Calculated properties

[DFT (LDA)] Zn2NCl (P3m1): calculated band gap = 0.00 eV; vs measured: Zn2NCl (Pna21): band gap = 3.21 eV
[PBE0@PBE] hexagonal MoSSe (P6₃mc): calculated band gap = 1.77 eV; vs measured: MoSSe (Janus 1H monolayer, P3m1): optical gap = 1.75 eV (monolayer, 77 K, photoluminescence)
[DFT-PBE] wurtzite CdS(112̄0) surface (P6₃mc), 6.3 Å slab: calculated band gap = 1.97 eV; vs measured: bulk CdS (P63mc): band gap = 2.42 eV (bulk)
[DFT (LDA)] orthorhombic WMoS₄ (Pmma), free-standing 2D crystal, 1-layer: calculated band gap = 1.83 eV; vs measured: WMoS4 (alloy, P63/mmc): band gap = 2.2 eV (1 layer, 300 K, scanning tunnelling spectroscopy)
[DFT-r2SCAN] Nb2Se3 (P21/m), (010) surface, 3.4 Å film: calculated band gap = 0.17 eV; vs measured: bulk Nb2Se3 (P21/m): band gap = 0 eV (a metal, no gap)
[optB88-vdW] TiSi2-type TiGe₂(100) surface, 6.3 Å slab: calculated band gap = 0.00 eV; vs measured: bulk TiGe2 (Fddd): band gap = 0 eV (metallic, no gap)
[PBE0@PBE] HfSSe (Cm): calculated band gap = 2.17 eV
[DFT-PBEsol] TaNbCS (Imm2), (010) surface, 6.3 Å film: calculated band gap = 0.00 eV
[HSE06@PBE] TlNaF2 (R-3m), (11-20) surface, 7.0 Å film: calculated band gap = 4.12 eV
[LDA (VWN)] cubic In₃GaSb₄ (P4̄3m): calculated band gap = 0.00 eV
[DFT-PBE] orthorhombic NiAl₂ (Immm): calculated band gap = 0.00 eV
[WC] tetragonal BaCdAsF(100) surface (P4/nmm), 8.8 Å slab: calculated band gap = 0.93 eV